Calculations on BaLa2O5Zn (I4/mcm) with DFT-PBE yield a static dielectric constant of 41. Measurements on it find a static permittivity of 20.3 (polycrystal, microwave dielectric measurement).